formula, symmetry, case, functional, remark, result, experimental value
HfZrNb2O8, P-4m2, -3% biaxial strain in the (001) plane, DFT (LDA), doubtful, DOS within ~0.4 eV of E_F 0.542 states/eV per atom, -
WZr2SiO8, "R3m, no. 160", "+2.25% uniaxial strain along [0001], other dimensions held", WC, "doubtful: the average over energy may be far from the value at the Fermi level itself, and can even change the other way", DOS within ~0.4 eV of E_F 0.325 states/eV per atom, -
Ti2HfN3, "C2/m, no. 12", +1.5% biaxial strain in the (001) plane, DFT-PBE, -, DOS within ~0.4 eV of E_F 0.410 states/eV per atom; strain energy per atom 7.367 meV atom⁻¹; half-trace of the in-plane stress tensor (compression negative) 7.422 GPa, -
NbTiGeSi3, "C222, no. 21", on the lattice of TiZrGeSi3, DFT-PBE, -, DOS within ~0.4 eV of E_F 0.323 states/eV per atom, -
Mg2LaCu9, P63/mmc, -, DFT (LDA), -, DOS within ~0.4 eV of E_F 0.419 states/eV per atom, -
Au2HgSn, P-6m2, -, DFT-PBE, -, DOS within ~0.4 eV of E_F 0.352 states/eV per atom, -
Mo6SbS8, "R-3, no. 148", +3% biaxial strain in the (0001) plane, GFN1-xTB (tight binding), -, DOS within ~0.4 eV of E_F 0.613 states/eV per atom; strain energy per atom 16.16 meV atom⁻¹; half-trace of the in-plane stress tensor (compression negative) 3.936 GPa, -
Mn2Cd2O7, "Fd-3m, no. 227", -, WC, -, DOS within ~0.4 eV of E_F 0.439 states/eV per atom; spin polarization P close to the Fermi level 95.28 %; maximum local spin moment 2.143 μB, -
MnB4 (manganese tetraboride), "Pnnm, no. 58", spins alternating (001) planes, DFT-PBE, -, DOS within ~0.4 eV of E_F 0.197 states/eV per atom; maximum local spin moment 0.631 μB; E − E_FM (FM-initialized reference) -6.04 meV per Mn atom, -
AlV3C2, "P63/mmc, no. 194", -, DFT (r2SCAN), -, DOS within ~0.4 eV of E_F 0.478 states/eV per atom, -
CrMoN2, P-3m1, P-3m1 order with 62% unlike pairs, DFT (LDA), "doubtful: the cells may differ in a second way, such as a distortion that only some of them made, so their differences needn't come from the stated change", DOS within ~0.4 eV of E_F 0.602 states/eV per atom; total-energy difference E − E(ordered Cc) -2.615 meV atom⁻¹, -
CdTe5, "Pmna, no. 53", -, PBEsol+D3(BJ), -, DOS within ~0.4 eV of E_F 0.510 states/eV per atom, -
Ni3PtSi4, "Pm, no. 6", -0.8% biaxial strain in the (001) plane, DFT-PBEsol, -, DOS within ~0.4 eV of E_F 0.280 states/eV per atom; strain energy per atom 1.647 meV atom⁻¹; half-trace of the in-plane stress tensor (compression negative) -2.475 GPa, -
LiSb3Se8, "P21/c, no. 14", at 3 GPa, r2SCAN+D3(BJ), -, DOS within ~0.4 eV of E_F 0.296 states/eV per atom, -
Mo2Fe, "P-3m1, no. 164", P-3m1 order with 42% unlike pairs, r2SCAN+rVV10, -, DOS within ~0.4 eV of E_F 0.683 states/eV per atom; spin polarization P close to the Fermi level 15.37 %; maximum local spin moment 2.628 μB, -
Co7Hf4Ge6, "Im-3m, no. 229", +1.5% biaxial strain in the (110) plane, rev-vdW-DF2, -, DOS within ~0.4 eV of E_F 0.503 states/eV per atom, -
La5Si5I3, C2/m, -1% biaxial strain in the (001) plane, DFT-PBEsol, -, DOS within ~0.4 eV of E_F 0.381 states/eV per atom; strain energy per atom 1.365 meV atom⁻¹; half-trace of the in-plane stress tensor (compression negative) -0.801 GPa, -
Mo3TaSe8, "Imm2, no. 44", -0.5% biaxial strain in the (010) plane, PBE+D3(BJ), doubtful, DOS within ~0.4 eV of E_F 0.275 states/eV per atom, -
Mo3W2NbC6, "P3m1, no. 156", +1.5% uniaxial strain along [11-20], DFT-PBE, -, DOS within ~0.4 eV of E_F 0.294 states/eV per atom; strain energy per atom 3.234 meV atom⁻¹; axial stress under uniaxial loading (tensile positive) 6.744 GPa, -
TaWTiC3, "C2, no. 5", -, DFT (r2SCAN), -, DOS within ~0.4 eV of E_F 0.340 states/eV per atom, -
CdMnTe2, Pmmm, -, DFT-PBE, doubtful, DOS within ~0.4 eV of E_F 0.219 states/eV per atom, -
fcc cobalt, -, spins ferromagnetic, WC, -, DOS within ~0.4 eV of E_F 1.159 states/eV per atom; spin polarization P close to the Fermi level -57.54 %; maximum local spin moment 1.661 μB, "Co (cubic close-packed (fcc), nanocrystalline, Fm-3m): ordered moment 1.8 μB (film, 21.6 nm, for Co, 300 K, SQUID magnetometry)"
Hf3CN2, P-3m1, -, PW91, -, DOS within ~0.4 eV of E_F 0.241 states/eV per atom, -
VNb2N3, "C2/m, no. 12", +3% biaxial strain in the (001) plane, LAK, -, DOS within ~0.4 eV of E_F 0.257 states/eV per atom, -